Q: What does PW91 give for the (110) surface of Heusler LiPd2Ga (space group Fm-3m) (10.5 Å film) (remark: doubtful: it includes the strain energy of another functional's geometry)?
A: The specific surface energy is 0.99 J m-2.

Q: What does DFT (PBEsol) give for a neutral Cd vacancy (site 2 of 6) in Cd2SSe (space group P3m1) (36-atom cell, from the pure elements)?
A: The energy of formation is 3.69 eV.

Q: What does DFT (PBEsol) give for the (11-20) surface of In2Al3P2As3 (space group R3m) (4.1 Å film)?
A: The ionization energy is 5.58 eV.

Q: What does DFT (r2SCAN) give for HfZrN2 (space group P-6m2)?
A: The a is 3.160 Å and the length of lattice vector c is 21.81 Å.

Q: What does MACE-MPA-0 (machine-learned potential) give for W2MoSi6 (space group Fmmm)?
A: The atomic volume is 13.5 A^3/atom.

Q: What does PBE+D3(BJ) give for the (10-10) surface of delafossite CuInO2 (space group R-3m) (4.8 Å film)?
A: The electron work function is 5.24 eV.

Task: estimate the DFT-LDA result for an yttrium substitutional on zirconium (Y_Zr) in HfZrC2 (space group R-3m) (under +1% of biaxial strain in the (0001) plane ({111} on the underlying cubic axes), 1 in 8).
Answer: density of electronic states g(E) within roughly 0.4 eV on either side of the Fermi level 0.174 states/eV per atom

Experiment gives Ge3N4 (phase not stated) a formation enthalpy of -63 kJ/mol, or -0.0933 eV/atom.
Q: What does DFT (PBE) give for β-Ge3N4 (remark: doubtful: it includes the strain energy of another functional's geometry)?
A: The formation energy from the elements is -0.02 eV per atom.

In the lab, bulk MgGeO3 (Pbca) shows an optical gap of 5.68 eV (polycrystal, 295 K, diffuse reflectance).
Q: What does HSE06@PBE give for the (001) surface of clinopyroxene MgGeO3 (space group C2/c) (5.1 Å film)?
A: The calculated energy gap is 4.59 eV.

Task: estimate the DFT (PBE) result for the (110) surface of HfTi3 (space group P4/mmm) (4.2 Å film).
Answer: average nearest-neighbour interatomic distance 2.719 Å, slab thickness d between the centres of the outermost atoms 2.042 Å and shortest nearest-neighbor distance 2.672 Å

Q: What does DFT-LDA give for a sheet of BiTeCl (space group P63mc) (2 layers)?
A: The directional harmonic mean hole mass ⟨1/m_h*⟩⁻¹ is 1.745 mₑ.

As measured, Si (Fd-3m) has a surface energy of 1.24 J/m² (single crystal, solid-vapour).
Q: What does BLYP give for the (001) surface of beta-tin Si (space group I41/amd) (7.9 Å film) (remark: doubtful: it includes the strain energy of another functional's geometry)?
A: The specific surface energy is 0.24 J m-2.

Task: estimate the SevenNet-l3i5 (machine-learned potential) result for RuCoGeSi (space group P21).
Answer: lowest zone-center optical phonon frequency (negative if imaginary) 106.9 cm-1

Q: What does RPBE give for the (11-20) surface of Si3Ge2Sn (space group P3m1) (8.1 Å film, hydrogen-capped) (remark: doubtful: it includes the strain energy of another functional's geometry)?
A: The surface energy γ relative to the bulk crystal and gas-phase H2 is 0.008 J m-2.

Task: estimate the DFT (PBE) result for a neutral Ge vacancy (next to 4 Ge) in SiGe (space group P-6m2) (32-atom cell).
Answer: average outward relaxation of the first-neighbor shell around the defect -0.199 Å and largest displacement magnitude among host-lattice atoms 0.435 Å

Q: What does DFT-LDA give for MgHfP2 (space group R-3m)?
A: The a is 3.671 Å and the length of lattice vector c is 18.34 Å.

Task: estimate the DFT (PBEsol) result for Ca2Ni6P5 (space group I4/mmm).
Answer: density of electronic states g(E) within roughly 0.4 eV on either side of the Fermi level 0.548 states/eV per atom

Q: What does DFT (r2SCAN) give for BaSnHfZrO6 (space group Fmm2) (remark: doubtful: it includes the strain energy of another functional's geometry)?
A: The formation energy from the elements is -3.18 eV per atom.

Task: estimate the SCAN result for a neutral lead-on-antimony antisite defect (Pb_Sb) in Pb5Sb (space group R32) (24-atom cell, Pb-rich) (remark: doubtful: it includes the strain energy of another functional's geometry).
Answer: energy of formation 0.04 eV

Task: estimate the PBE+D4 result for the (110) surface of B2 LaZn (5.3 Å film).
Answer: electron work function 2.84 eV

Q: What does HSEsol give for ScSnSbTe4 (space group R3m)?
A: The calculated minimum direct energy gap is 0.678 eV.

Q: What does hybrid DFT (HSE06) give for the (11-20) surface of Al4P3As (space group R3m) (3.9 Å film)?
A: The ionization energy is 6.44 eV.

Q: What does PBE+D3(BJ) give for a nanosheet of Mo2S3Se (space group C2/m) (1 layer) (remark: doubtful)?
A: The ionization energy is 5.96 eV.

Task: estimate the PBE+D3(BJ) result for a sheet of NiSePS2 (space group C2) (1 layer).
Answer: electron work function 5.04 eV

Q: What does revPBE give for the (111) surface of face-centered cubic Ni (9.9 Å film)?
A: The total magnetic moment per atom is 0.67 μ_B/atom.

Q: What does PBE+D3 give for the (11-20) surface of LiMgH3 (space group R3c) (9.9 Å film) (remark: doubtful: it includes the strain energy of another functional's geometry)?
A: The specific surface energy is 0.87 J m-2.

Q: What does rev-vdW-DF2 give for a phosphorus substitutional (P_C) (site 1 of 2) in hexagonal graphite (C) (1 in 36) (remark: doubtful: the moment doesn't fit the electron count, so bands are partly filled on this k-mesh)?
A: The total spin magnetic moment of the cell is 0.679 μ_B and the maximum local spin moment is 0.073 μ_B.

Q: What does rev-vdW-DF2 give for the (001) surface of CoNi (space group Fd-3m) (6.9 Å film)?
A: The electron work function is 5.01 eV.

As measured, CsCdBr3 (P63/mmc) has a formation enthalpy of -743 kJ/mol (powder, 298.1 K, solution calorimetry).
Task: estimate the DFT (r2SCAN) result for CsCdBr3 (space group P63/mmc).
Answer: formation energy from the elements -1.60 eV per atom

Q: What does r2SCAN+rVV10 give for a thin (11-20)-oriented layer of Hg2Zn3S5 (about 8 Å thick (on the ordered crystal's own axes))?
A: The conduction band minimum below the vacuum level is 4.28 eV.

Task: estimate the DFT (PBE) result for a hafnium substitutional on titanium (Hf_Ti) in TiW (space group Cmmm) (1 in 16) (remark: doubtful: it includes the strain energy of another functional's geometry).
Answer: substitution energy 0.45 eV

Task: estimate the DFT (PBE) result for Ta2VC3 (space group C2/c).
Answer: calculated energy gap 0.00 eV